NiPbZr2 in #11; HSE06; softest optical mode frequency at q = 0 (negative if unstable) 42.03 cm-1
GeSi10Sn3 in #160; LDA (remark: doubtful: it includes the strain energy of another functional's geometry); heat of formation 0.11 eV/atom
Ag2LaSe6Sr2Y in #8, same cell size and shape as Sr2YLuAg2Se6; r²SCAN (remark: doubtful); average electronic part of the relative permittivity 6.913; directionally averaged long-wavelength refractive index 2.629
ReB2-type B2Ru, uniaxially strained by +2% along [0001]; r2SCAN+SOC; V/N 9.0 Å^3/atom [expt.: unstrained B2Ru (Pmmn): volume 8.97 Å³/atom (diffraction)]
C4SiTaV2 in #156, (10-10) biaxial strain, ε = -1%; HSE06; V/N 11.5 Å^3/atom
Mo4Ta3 in #160; PBEsol; softest optical mode frequency at q = 0 (negative if unstable) 130.7 cm-1; e-ph resistivity at room temperature (I ∥ ab) 5.591 μΩ·cm; 300 K lattice-scattering resistivity along c 6.426 μΩ·cm; electron-phonon coupling constant λ 0.229; electron MFP at room temperature 16.69 nm
Ga2Ge3InLa3Y3 in #5, (001) biaxial strain, ε = +3%; r2SCAN+rVV10+SOC; calculated band gap Eg 0.00 eV
Cu3PSe4 in #215; PET-MAD-S 1.6 (machine-learned potential); softest optical mode frequency at q = 0 (negative if unstable) 70.25 cm-1
Cu2NbSi4Ta in #99; PET-OMAD-S (machine-learned potential); c44 110.4 GPa; νH 0.262; polycrystalline longitudinal sound velocity 6.067 km s⁻¹; S-wave velocity of the polycrystalline material 3.446 km s⁻¹; Debye temperature from elastic wave velocities 475.7 K
LaOPZn in #166; AM05; electron effective mass m* 0.26 m0
cubic AlPt3, (001) biaxial strain, ε = -2.4%; r²SCAN; density of states within about 0.2 eV of the Fermi energy 0.632 states/eV per atom; ⟨vF⟩ 4.091 10⁵ m/s; average of the two in-plane principal stresses (tension taken as positive) -9.958 GPa
Si3GeO8 in P-4; PBEsol; V/N 15.2 Å^3/atom
C4HfSiTi2 in #156; PET-OMat-S+D3(BJ) (machine-learned potential); c44 36.62 GPa; νH 0.380; polycrystalline longitudinal sound velocity 6.219 km s⁻¹; S-wave velocity of the polycrystalline material 2.736 km s⁻¹; Debye temperature from elastic wave velocities 392.4 K
Cl4Fr2Sn in #139; r²SCAN; electron effective mass m* 0.28 m0
Sr2CaTe3 in P-3m1; HSE06; V/N 35.8 Å^3/atom
L12 AuPd3; HISS; softest optical mode frequency at q = 0 (negative if unstable) 123.6 cm-1
AgS6Sb3 in #12; r²SCAN; calculated density 4.692 g/cm3; average nearest-neighbour interatomic distance 2.529 Å; a 13.33 Å; unit-cell parameter b 3.760 Å; unit cell dimension c 9.453 Å; angle β between the conventional lattice vectors a and c 95.94 °
HfTiCu4In2 in P4/mmm; OFR2; heat of formation -0.18 eV/atom
AlBNP in #25, uniaxially strained by +2.4% along [001]; PET-MAD-S 1.6 (machine-learned potential) (remark: doubtful: it relaxed to a cell whose proportions differ from the given one's by over 8%); energy relative to the unstrained structure 4.084 meV per atom; applied uniaxial stress (σ > 0 for tension) 4.680 GPa
InIr2Ti in #225; PBEsol; softest optical mode frequency at q = 0 (negative if unstable) 59.81 cm-1
ClTeY in #129; r²SCAN; hole effective mass (harmonic mean over directions) 0.378 m0
C3NTi4 in #221; SevenNet-l3i5 (machine-learned potential); heat of formation -1.17 eV/atom
CaNNiP in #129; r²SCAN; a 3.635 Å; unit cell dimension c 8.132 Å; calculated density 4.443 g/cm3; average nearest-neighbour interatomic distance 1.967 Å
B2NbO6Rb in #148, same cell size and shape as KB2NbO6; r²SCAN (remark: without LO-TO splitting); highest optical phonon frequency at Γ 1257 cm-1
ScGe2 in Cmcm, +2% biaxial strain in the (001) plane; HSE12s; density of states within about 0.2 eV of the Fermi energy 0.386 states/eV per atom; energy relative to the unstrained structure 7.434 meV per atom; average of the two in-plane principal stresses (tension taken as positive) 3.101 GPa
orthorhombic InLaO3; r²SCAN; V/N 14.1 Å^3/atom [expt.: volume 13.97 Å³/atom (295 K, diffraction)]
HgZn3SeTe2S in Pm; Stillinger-Weber (force field); V/N 25.9 Å^3/atom
KTaO3 in Pm-3m, +3.6% shear strain between [001] and [110]; HSE06; calculated direct band gap 4.081 eV; energy relative to the unstrained structure 5.614 meV per atom; shear stress σs 3.947 GPa [expt.: unstrained KTaO3 (Pm-3m): smallest direct gap 4.15 eV (295 K, spectroscopic ellipsometry)]
SbTiZr in #129; PBEsol; density of states within about 0.2 eV of the Fermi energy 0.662 states/eV per atom; shear modulus (VRH average) 44.75 GPa; VRH-averaged elastic modulus E 120.2 GPa; c11 162.2 GPa; c12 127.2 GPa; c13 86.64 GPa
Al5C3N in #186, uniaxially strained by -0.5% along [11-20]; HSE06; calculated band gap Eg 1.69 eV [expt.: unstrained Al5C3N (alloy, P63/mmc): band gap 2.2 eV]
PdCdF6 in R-3; r²SCAN; softest optical mode frequency at q = 0 (negative if unstable) 122.0 cm-1
MoN4Si2V in #156; r²SCAN; softest optical mode frequency at q = 0 (negative if unstable) -57.15 cm-1